{"compound": "Ca2ZnNBi", "space_group": "P2_1/m", "method": "hybrid DFT (HSE06)", "calculated band-gap energy [eV]": 0.53}
{"compound": "Sr2ScCuO6", "space_group": "Fm-3m", "method": "LDA+U", "calculated band-gap energy [eV]": 0.00}
{"compound": "TiSe2 (001) surface", "space_group": "Fd-3m", "system": "10.0 Å thin film", "method": "HISS", "calculated band-gap energy [eV]": 0.89, "experiment": "bulk TiSe2 (P-3m1): band gap 0.07 eV"}
{"compound": "CuCo8 (001) surface", "space_group": "I4/mmm", "system": "3.5 Å thin film", "method": "hybrid DFT (HSE06)", "calculated band-gap energy [eV]": 0.00}
{"compound": "Sc2AsSb", "space_group": "P4/mmm", "method": "HISS+SOC", "calculated band-gap energy [eV]": 0.00}
{"compound": "AuCu2Pt2Ba", "space_group": "Cccm", "method": "hybrid DFT (HSE06)", "calculated band-gap energy [eV]": 0.00}
{"compound": "Ga6In5AlO18", "space_group": "P1", "method": "DFT (LDA)", "calculated band-gap energy [eV]": 1.92}
{"compound": "Cu4Ti3Si2 (10-10) surface", "space_group": "P-62m", "system": "15.7 Å thin film", "method": "DFT (PBEsol)", "calculated band-gap energy [eV]": 0.00}
{"compound": "PdMgSrBa (11-20) surface", "space_group": "R3m", "system": "4.6 Å thin film", "method": "DFT (PBEsol)", "calculated band-gap energy [eV]": 0.00}
{"compound": "InPtSr", "system": "thin (001)-oriented layer, ~14 Å thick, indexed on the ordered crystal's axes, outermost Pt replaced by Au", "method": "SG4", "calculated band-gap energy [eV]": 0.00}
{"compound": "Ti6VRh5", "space_group": "Cmmm", "system": "(010) surface, 6.4 Å film", "method": "DFT (r2SCAN)", "calculated band-gap energy [eV]": 0.00}
{"compound": "AgW6", "space_group": "C2/m", "method": "r²SCAN+rVV10", "calculated band-gap energy [eV]": 0.00}
{"compound": "V3N2 (0001) surface", "space_group": "R-3c", "system": "7.1 Å thin film", "method": "hybrid DFT (HSE06)", "calculated band-gap energy [eV]": 0.00}
{"compound": "Ag6RbCsSe4", "space_group": "Cm", "method": "hybrid DFT (HSE06)", "calculated band-gap energy [eV]": 0.94}
{"compound": "LuYF6", "space_group": "Fm-3m", "method": "rSCAN", "calculated band-gap energy [eV]": 6.96}
{"compound": "Cu2PdAgHf2", "space_group": "I4/mmm", "method": "DFT (PBEsol)", "calculated band-gap energy [eV]": 0.00}
{"compound": "AlCu2TeSe2 (110) surface", "space_group": "Cmc2_1", "system": "11.9 Å thin film", "method": "hybrid DFT (HSE06)", "calculated band-gap energy [eV]": 0.00}
{"compound": "W5V2 (001) surface", "space_group": "C2/m", "system": "20.6 Å thin film", "method": "hybrid DFT (HSE06)", "calculated band-gap energy [eV]": 0.00}
{"compound": "Ge2Bi3SbSe8", "space_group": "Pm", "method": "HSE03", "calculated band-gap energy [eV]": 0.38}
{"compound": "InZnAsTe", "space_group": "R3m", "method": "HSEsol+SOC", "calculated band-gap energy [eV]": 0.63}
{"compound": "As4O2Se3S", "space_group": "Cm", "method": "HSE06+D3", "calculated band-gap energy [eV]": 1.56}
{"compound": "Al5Co", "space_group": "P-3m1", "method": "PBEsol+DMFT", "calculated band-gap energy [eV]": 0.00}
{"compound": "SnTiZr", "system": "thin (001)-oriented layer, ~8 Å thick, indexed on the ordered crystal's axes, outermost Sn replaced by Si", "method": "DFT (r2SCAN)", "calculated band-gap energy [eV]": 0.00}
{"compound": "WVSiC3", "space_group": "Cm", "method": "DFT (PBEsol)", "calculated band-gap energy [eV]": 0.00}